crystal & symmetry & case & method & result & experiment \\
\hline
TcTe$_7$S$_4$O$_{27}$F & No. 1 & - & r²SCAN+rVV10 & mass density 4.60 g/cm^3; signed distance to the hull of all other phases (positive above) 45 meV atom⁻¹; E$_{coh}$ 4.14 eV/atom & - \\
ytterbium iridium germanide (YbIr$_2$Ge$_2$) & No. 129 & (100) slab & r2SCAN & E$_{vac}$ − E$_F$ 4.23 eV & - \\
calcium lead sulfide (CaPbS$_2$) & No. 166 & - & r²SCAN+rVV10 & K$_0$ 62 GPa & - \\
ThMnAsN & No. 129 & - & r2SCAN & E$_f$ -1.44 eV/atom & - \\
tantalum vanadium oxide (Ta$_2$V$_4$O$_9$) & No. 165 & - & r2SCAN & mass density 7.17 g/cm^3; signed distance to the hull of all other phases (positive above) 6 meV atom⁻¹; E$_{coh}$ 6.71 eV/atom & - \\
bismuth copper oxide (BiCu$_6$O$_8$) & No. 225 & - & r2SCAN & average volume per atom 13.4 Å³ per atom & - \\
palladium platinum arsenide (Pd$_3$PtAs$_8$) & No. 14 & - & r²SCAN+rVV10 & K$_0$ 135 GPa & - \\
beryllium gallium vanadium nitride (Be$_2$GaVN$_4$) & No. 121 & (112) slab & r2SCAN & surface energy per unit area 2.08 J/m2 & - \\
zirconium molybdenum nitride (Zr$_3$Mo$_2$N$_6$) & No. 187 & (0001) slab & PET-MAD & E$_{ads}$(H$_2$O, molecular) (MLIP energies and geometries) -0.36 eV & - \\
titanium cobalt silicide (Ti$_2$Co$_3$Si) & No. 194 & - & r²SCAN, from the Fermi surface & ⟨ω$_p$⟩ 3.20 eV & - \\
Ti$_{19}$Ge$_4$N$_{16}$ & No. 166 & - & r2SCAN & shear modulus 147 GPa; elastic modulus 365 GPa & - \\
La$_3$WO$_6$Cl$_3$ & No. 176 & - & r²SCAN+rVV10 & average volume per atom 16.0 Å³ per atom & volume 15.98 Å³/atom (293 K, diffraction) \\
cadmium titanium tin oxide (Cd$_2$TiSn$_2$O$_8$) & No. 12 & - & HSE06 & computed E$_g$^dir 3.44 eV; computed E$_g$ (with SOC) 3.42 eV & - \\
MgS2 & Pa-3 & - & HSE06 & computed energy gap 3.55 eV & - \\
monoclinic NbO(PO$_4$) & - & - & HSE06 & computed energy gap 3.88 eV & - \\
BiTe2 & P-3m1 & - & r2SCAN & mass density 7.57 g/cm^3; E$_{coh}$ 2.36 eV/atom; D(E$_F$) 0.74 per eV per atom & - \\